Computed values

Task: estimate the r2SCAN+rVV10 result for LaOI (space group Imm2).
Answer: atomic volume 28 Å3/atom
Experiment gives LaOI (P4/nmm) a volume of 26.12 Å³/atom (diffraction).

Task: estimate the G0W0 with the Bethe-Salpeter equation (from r2SCAN) result for GeNbCl5F3 (space group P-1).
Answer: calculated optical bandgap at the G0W0/BSE level 1.84 eV, energy of the lowest-lying direct excitonic state at the G₀W₀+BSE level 1.87 eV and binding energy of the lowest-lying singlet exciton with one-shot GW energies 2.50 eV

Q: What does DFT-r2SCAN give for ScZrNb3C3N2 (space group R3m)?
A: The crystallographic density D_x is 6.94 g/cc, the formation energy with respect to competing phases is 30 meV atom⁻¹, the atomization energy per atom is 7.34 eV atom⁻¹ and the electronic DOS g(E_F) is 0.28 per eV per atom.

Task: estimate the r2SCAN+rVV10 result for the (101) surface of InGe2As (space group Pmn21).
Answer: γ_surf 0.9 J/m²

Q: What does strained cells' stresses (r2SCAN+rVV10) give for Ge5Te3SeS (space group R3m) (temperature: 300, bands: hse06, carriers: electrons, doping: 19)?
A: The longitudinal (P-wave) modulus fed into AMSET is 75 GPa.

Q: What does DFT-PBEsol give for V3P2S (space group P63/mmc)?
A: The formation enthalpy is -1.0 eV atom⁻¹.

Task: estimate the DFT-HSE06 result for InSbSi2Te6 (space group R3).
Answer: calculated smallest direct gap 1.46 eV

Task: estimate the r2SCAN+rVV10 with the gap of HSE06, with independent particles result for NaLiGa2Te4 (space group I-4).
Answer: thin-film extinction coefficient (k) at λ = 248 nm 1.66 and real part of the film's complex refractive index at 248 nm 2.80